Sb6SSe4Te4, two-dimensional crystal | PBEsol0 | calculated Eg^dir 1.804 eV
Pb2HfTiO6 (space group Pmm2, No. 25), -3% (001) biaxial strain, out-of-plane dimension fixed | RPBE | calculated Eg^dir 2.397 eV
Cd4S2SeTe (space group Pm, No. 6), P = 0.5 GPa | HSE06@PBE | calculated Eg^dir 1.080 eV
w-BN (space group P63mc, No. 186) | PBE0@PBE | calculated Eg^dir 10.70 eV [expt.: BN (hexagonal (h-BN), P63/mmc): smallest direct gap = 6.45 eV (film, doped, 300 K, photocurrent excitation spectroscopy)]
YScInN3 (space group P3m1, No. 156), uniaxial strain ∥ [0001]: -3%, transverse dimensions constant | DFT-HSE06 | calculated Eg^dir 3.181 eV
TiSi3O8 (space group R3m, No. 160) | DFT-PBEsol | calculated Eg^dir 4.379 eV
Pb2ZrTiO6 (space group R3m) | r2SCAN0 | calculated Eg^dir 5.324 eV
CaPbTi2O5Te (space group Amm2, No. 38) | DFT (LDA) (remark: doubtful: the gap is so narrow that the bands may be crossed or inverted) | calculated Eg^dir 0.045 eV